Computed values

Calculations on v_Bi× (site 2 of 2) in ZnBi2MnO6 (space group No. 146) (30 atoms per supercell) with PBEsol+DMFT yield a largest screened d-shell local moment in the paramagnetic phase of 2.767 μ_B and a largest unscreened (instantaneous) d-shell local moment of 3.044 μ_B.

With HISS, we obtain for H2P2ZrO6 (space group No. 147) an electron effective mass m* of 1.09 m₀.

Calculations on Te_Se in a sheet of CoSe (sublattice concentration 1/18) with SOGGA yield an energy of substitution of 0.45 eV.

Calculations on VMo4Ir5(110) (space group No. 123) (3.9 Å thin film) with PBEsol yield a specific surface energy of 3.26 J/m2.

Calculations on v_Zr× (site 1 of 2) in Hf4Zr3C7 (space group No. 166) (42 atoms per supercell) with TM yield an electronic density of states near the Fermi level (within about 0.4 eV) of 0.278 states/eV per atom.

With PBEsol+DMFT, we obtain for TiZrNiSi3 (space group Pm) a largest screened d-shell local moment in the paramagnetic phase of 0.104 μ_B, a largest unscreened (instantaneous) d-shell local moment of 1.634 μ_B and a quasiparticle mass enhancement of 1.137.

With HSE06+D3(BJ), we obtain for a nanosheet of NbSn2PtS8 (space group No. 10) (thickness of 2 layers) (remark: doubtful) an electronic density of states near the Fermi level (within about 0.2 eV) of 0.203 states/eV per atom.

Calculations on the (010) surface of VCo5 (space group Cmmm) (10.5 Å film) with PBEsol (remark: doubtful) yield a computed energy band gap of 0.00 eV.

With PBEsol, we obtain for Ti5InBi2 (space group No. 15) an electronic density of states near the Fermi level (within about 0.4 eV) of 1.028 states/eV per atom.

Calculations on Fe6Pt5Ni(001) (space group No. 71) (16.9 Å thin film) with PBEsol yield a workfunction of 5.08 eV.

With HSE06, we obtain for B2 UAs(110) (7.3 Å thin film) (remark: doubtful: it includes the strain energy of another functional's geometry) a specific surface energy of 0.74 J/m2.

With PBEsol, we obtain for MgInBi (space group F-43m) a bulk modulus B of 40 GPa.

With PBEsol, we obtain for K2HgCl4(010) (space group No. 12) (8.3 Å thin film) an E_vac − E_CBM of 3.34 eV.

Calculations on a (111)-oriented film of Cs2ThI6 (with a thickness of about 14 Å, orientation given in the ordered crystal's own axes) with PBEsol yield an a of 8.409 Å, a mean nearest-neighbour (NN) spacing of 3.260 Å and a vertical distance between the top and bottom atoms of 10.36 Å.

Calculations on v_Hf× in ScHfCuGa (space group No. 216) (32 atoms per supercell) with r2SCAN yield a spin polarization near E_F of 6.45 %.

With r²SCAN+rVV10, we obtain for SrCuCo2F8(010) (space group No. 65) (3.6 Å thin film) (remark: doubtful: the run may have ended in a false, metastable or unconverged electronic or spin state) a workfunction of 5.26 eV.

Calculations on v_Ag× (site 2 of 3) in CsAg3F6 (space group No. 1) (30-site supercell, all Δμ = 0 relative to the elemental phases) with PBEsol yield a formation enthalpy of 0.23 eV.

Calculations on Te_Se (site 2 of 2) in Hg4S3Se (space group No. 156) (sublattice concentration 1/6) with OFR2 yield a computed energy gap between occupied and unoccupied states of 0.000 eV.

With PBEsol, we obtain for Mn_i× in K2H2MnOF5 (space group No. 11) (44 atoms per supercell) (remark: not the ground state; doubtful) a maximum site-projected spin moment of 4.207 μ_B.

With MACE-MPA-0 (machine-learned potential), we obtain for YBiO3(10-11) (space group No. 148) (9.8 Å thin film) a specific surface energy of 0.72 J/m2.

Calculations on Sn2PbMg2Se2Te3 (space group No. 71) with PET-MAD-S 1.6 (machine-learned potential) yield a highest zone-center phonon frequency of the computed cell of 223.3 cm-1.

Calculations on Fe3Co4Pt (space group I4/mmm) with vdW-DF2 yield an electronic density of states near the Fermi level (within about 0.4 eV) of 0.918 states/eV per atom, a spin polarization near E_F of -49.26 % and a maximum site-projected spin moment of 2.740 μ_B.

With SOGGA, we obtain for La2S2Po (space group No. 164) a formation energy from the elements of -1.90 eV per atom.

With AM05, we obtain for Au substituting for Cd in Cd2GeAs4 (space group Pnma) (1 in 8) (remark: doubtful: it includes the strain energy of another functional's geometry) an energy of substitution of 0.43 eV.

With PBEsol, we obtain for Ag_Mo in MoP2 (space group No. 36) (12.5% Ag substitution) an electronic density of states near the Fermi level (within about 0.4 eV) of 0.284 states/eV per atom.

With HSEsol, we obtain for Bi2Se3(100) (space group No. 11) (14.4 Å thin film) a computed energy band gap of 1.54 eV. In the lab, bulk Bi2Se3 (quintuple-layer structure, R-3m) shows a band gap of 0.3 eV (ARPES).

With HSE06, we obtain for Pd4P(001) (space group No. 88) (5.6 Å thin film) a workfunction of 4.64 eV.

With r2SCAN, we obtain for Sc7Co2Se2(010) (space group No. 44) (13.8 Å thin film) a specific surface energy of 1.89 J/m2.

Calculations on Co_Ge in orthorhombic GeSe (sublattice concentration 1/16) with LDA (remark: doubtful: it includes the strain energy of another functional's geometry) yield an energy of substitution of 2.11 eV.

Calculations on Na3LiH12Si8O24 (space group No. 1) with PBEsol (remark: doubtful: the cell isn't fully relaxed) yield a bulk modulus B of 44 GPa.

With r²SCAN+SOC, we obtain for Mo5Ag(100) (space group No. 10) (5.3 Å thin film) an electronic density of states near the Fermi level (within about 0.2 eV) of 0.767 states/eV per atom.

Calculations on Pd_Co in Heusler FeCo2Ge (sublattice concentration 1/16) with PBEsol+DMFT yield a largest screened d-shell local moment in the paramagnetic phase of 2.591 μ_B and a largest unscreened (instantaneous) d-shell local moment of 2.771 μ_B.